DFT results

- TaRu (space group P4/mmm), -0.5% biaxial strain in the (100) plane: MACE-MPA-0 (machine-learned potential) volume per atom 15.9 Å^3/atom; vs measured: unstrained TaRu (P4/mmm): volume 15.37 Å³/atom (diffraction)
- monoclinic RhAg₃Cu₄ (space group P2/m): r²SCAN shortest bond length from Ag to its first coordination sphere 2.622 Å, distance from Ag to its farthest first-shell neighbor 2.826 Å
- rhombohedral Al₇P₂AsSb₄ (space group R3m): PET-OMAD-S (machine-learned potential) softest optical mode frequency at q = 0 (negative if unstable) 31.47 cm⁻¹
- trigonal TiCuAgF₈ (space group P3m1), at 16 GPa: r²SCAN spin polarisation near the Fermi level -50.37 %
- cubic barium vanadium sulfide (BaVS₃) (space group Pm-3m), at 4 GPa: mBEEF density of states within about 0.2 eV of the Fermi energy 0.683 states/eV per atom, spin polarisation near the Fermi level 91.66 %
- trigonal CuPt₃Au₃In₃ (space group P3m1): v2-sregTM density of states within about 0.2 eV of the Fermi energy 0.351 states/eV per atom
- CsKMgPb (space group Amm2): PET-OMAD-S (machine-learned potential) shear modulus (VRH average) 5.72 GPa, isotropic Young's modulus in the Voigt–Reuss–Hill (VRH) scheme 14.44 GPa, energy difference ΔE with respect to the P21/m phase 7.74 meV/atom, polycrystalline Poisson's ratio ν (Hill average) 0.263, longitudinal sound velocity v_l (polycrystalline) 2.144 km s⁻¹, speed of sound (shear waves, polycrystal) 1.217 km s⁻¹
- trigonal CrMo₄Ni (space group P3m1), on the lattice of WMo4Ni: vdW-DF2 total magnetic moment per atom 0.17 μ_B/atom
- BaNbS3 (space group Pm-3m): HSE06 density of states within about 0.2 eV of the Fermi energy 0.234 states/eV per atom
- KNaLiCu3P2 (space group R3m): HSE06 theoretical minimum direct band gap 1.215 eV, median ħω of optical transitions 3.307 eV
- triclinic C₁₀H₂₀N₆NiO₈S₂ (space group P-1), at 2 GPa: rVV10 softest optical mode frequency at q = 0 (negative if unstable) 76.05 cm⁻¹
- URuGa5 (space group P4/mmm): r²SCAN (remark: not the ground state; doubtful) volume per atom 18.1 Å^3/atom